At the r2SCAN level, ZrSi (Fm3̄m) shows an average volume per atom of 20 Å3/atom. Measurements on ZrSi (Cmcm) find a volume of 17.49 Å³/atom (diffraction). According to WC, Mg2SrO3 (P-3m1) has a calculated band gap E_g of 3.3 eV. According to LDA, MgO (F-43m) has a Voigt–Reuss–Hill shear modulus of 47.46 GPa, an E_VRH of 127.1 GPa, a second-order elastic constant C11 of 158.2 GPa, a second-order elastic constant C12 of 118.8 GPa and a second-order elastic constant C44 of 84.18 GPa. Measurements on MgO (NaCl type, Fm-3m) find a Young's modulus of 310 GPa (polycrystal). Measurements on MgO (periclase, Fm-3m) find a shear modulus of 129.4 GPa (298 K, Voigt-Reuss-Hill average). According to r2SCAN, Ga7Al (Fm-3m) has a density of electronic states g(E) within roughly 0.2 eV on either side of the Fermi level of 0.380 states/eV per atom. At the LDA level, LaZnSi (P6₃/mmc) (remark: without LO-TO splitting) shows a highest-frequency Γ mode without LO–TO splitting of 336 cm^-1. At the r2SCAN level, KCu₂As₂ (I4/mmm) (remark: without LO-TO splitting) shows a highest-frequency Γ mode without LO–TO splitting of 192 cm^-1. At the r²SCAN+rVV10 level, Sc₆WO₁₂ (R3̄) shows a ΔH_f of -3.6 eV/atom. Experiment gives it a formation enthalpy of -6577.2 kJ/mol. According to PBEsol+DMFT, MgScNiCu (F4̄3m) has a calculated band gap E_g of 0.0 eV. At the r2SCAN level, Cu₂FeBr₄ (I4̄2m) shows a ΔH_f of -0.6 eV/atom. According to PET-OMAD-S (machine-learned potential), AlN (P42/mnm) has a second-order elastic constant C44 of 100.9 GPa, a VRH Poisson's ratio of 0.285, an empirically estimated Vickers hardness of 13.89 GPa, a polycrystalline P-wave velocity of 9.894 km/s, a polycrystalline shear wave velocity of 5.429 km/s and a Debye temperature from elastic constants of 812.7 K. As measured, AlN (P63mc) has a Poisson's ratio of 0.24 (ceramic), a Knoop hardness of 12 GPa (295 K) and a longitudinal speed of sound of 10.72 km/s (ceramic, hot pressed, 2 um grains, 1% voids). As measured, AlN (wurtzite, P63mc) has a transverse speed of sound of 6333 m/s and a Debye temperature of 1150 K. According to LDA, RbTaF₃ (Pm3̄m) (under biaxial strain of -2.25% in the (001) plane) has a lowest ω_opt(Γ) (< 0 if imaginary) of 88.92 cm^-1. At the AM05 level, Ca3AlN (Pm-3m) shows a density of electronic states g(E) within roughly 0.2 eV on either side of the Fermi level of 0.721 states/eV per atom.